crystal & space group & case & lab value & functional & result \\
\hline
PtTiO$_{4}$ & I4$_{1}$md & - & - & r2SCAN & electronic permittivity by r2SCAN 8.39 \\
InTe & P6$_{3}$/mmc & - & InTe (tetragonal, I4/mcm): electron mass = 0.09 m_e & r2SCAN & mean electron effective mass 0.18 m_e \\
CsNbWO6 & Cc & - & - & r2SCAN & volume 15.8 Å³/atom \\
KZnAsO$_{4}$ & Cc & - & - & r2SCAN & volume 15.4 Å³/atom \\
Cs$_{2}$NaGaAs$_{2}$ & Ibam & - & - & r²SCAN+rVV10 & static dielectric constant 11.3 \\
Ni3InPbS2 & R-3m & - & - & r2SCAN & computed band gap 0.00 eV \\
SbOCl & P2$_{1}$/m & - & - & HSE06 & computed band gap 3.13 eV \\
Lu2Al & P63/mmc & element: Al & - & r²SCAN+rVV10 & field gradient Vzz at Al 0.58 10²¹ V/m²; asymmetry η of the gradient at Al 0.00; quadrupole coupling of ²⁷Al 2.05 MHz; frequency of ²⁷Al's highest NQR line 0.61 MHz \\
8H-ZnS & P63mc & - & volume = 19.71 Å³/atom (8-layer polytype, diffraction) & r2SCAN & volume 19.6 Å³/atom \\
LiN$_{2}$ & I4/mmm & - & - & PBE & computed band gap 0.00 eV \\
LiMgPtGe & F$\bar{4}$3m & - & - & r2SCAN & least plasma energy over polarisations 6.44 eV; share of sunlight that a flat surface absorbs 38 %; plasmonic quality −ε1/ε2 at 633 nm 0.96; reflectance at 633 nm 51 %; transmittance of daylight through a film 10 nm thick 75 % \\
BaTiO$_{3}$ & Cmc2$_{1}$ & - & BaTiO3 (P4mm): smallest direct gap = 3.05 eV (298 K, optical absorption) & HSE06 & computed least direct gap 4.15 eV \\
ScAl$_{3}$C$_{3}$ & P6$_{3}$/mmc & - & - & r²SCAN+rVV10 & hole mass in the heaviest direction 1.11 mₑ; holes' distance to the next band at their edge 0.38 eV; electrons' least distance to the next band, among the states near their edge 0.10 eV; holes' least distance to the next band, among the states near their edge 0.29 eV; mean mass of the heavier carrier 0.39 mₑ; contrast between the electrons' and the holes' directions 18.2 \\
KYCdTe$_{3}$ & R3m & - & - & r²SCAN+rVV10 & net magnetic moment 0.00 μB/atom \\
Hg2Zn2(SO4)3 & C2/c & no spin & - & r²SCAN+rVV10 & computed least direct gap 3.45 eV \\
anti-CdI2-type Ag$_{2}$O & - & - & Ag2O (Pn-3m): volume = 17.50 Å³/atom (diffraction) & r2SCAN & volume 14.2 Å³/atom \\
Al$_{15}$AsO$_{24}$ & R3 & - & - & DD-r²SCANH with spin-orbit coupling & computed band gap 6.31 eV \\
ordered NaBr$_{0.5}$Cl$_{2.5}$ & C2/m & - & - & r²SCAN+rVV10 & computed band gap 2.06 eV \\
NiPtP$_{4}$ & P2$_{1}$/c & - & - & r2SCAN & computed band gap 0.08 eV \\
B-Ta$_{2}$O$_{5}$ & C2/c & - & - & r2SCAN & highest zone-centre line's slope with pressure 2.41 cm⁻¹ per GPa; highest zone-centre line's Grüneisen parameter 0.33; highest Raman-active line's slope with pressure 2.41 cm⁻¹ per GPa; least Grüneisen parameter of a zone-centre line above 50 cm⁻¹ -0.92; bulk modulus under hydrostatic pressure 129 GPa; highest vibration at Γ, without the longitudinal shift 958 cm⁻¹ \\
LaMg$_{2}$Ga$_{2}$ & I4/mmm & - & - & r2SCAN & resistivity at 300 K of a square wire 8 nm wide in r2SCAN 46.8 μΩ cm \\
ScOI & Pmmn & - & - & r2SCAN & density 4.36 g/cm³; energy above competing phases 20 meV/atom; cohesive energy 5.49 eV/atom \\
KSi$_{2}$N$_{3}$ & Cmc2$_{1}$ & - & - & r2SCAN & computed least direct gap 4.69 eV \\
ullmannite-type PdSbS & - & - & - & r2SCAN & share of sunlight that a flat surface absorbs 51 %; plasmonic quality −ε1/ε2 at 633 nm 0.00; reflectance at 633 nm 48 % \\